Calculated properties

1. alpha-lithia: PBE average volume per atom 8 A^3/atom [experiment: volume 8.23 Å³/atom (diffraction)]
2. NaInSe2 (space group R-3m): r2SCAN0 unit-cell parameter a 3.975 Å, c-axis length 20.799 Å [experiment: a = 3.972, c = 20.89 Å (CsCl2I type)]